PBE gives KYS2 (R-3m) a calculated energy band gap of 2.29 eV. Experimentally, KYS2 (R-3m) has a band gap of 4.01 eV (doped, band edge in photoluminescence excitation).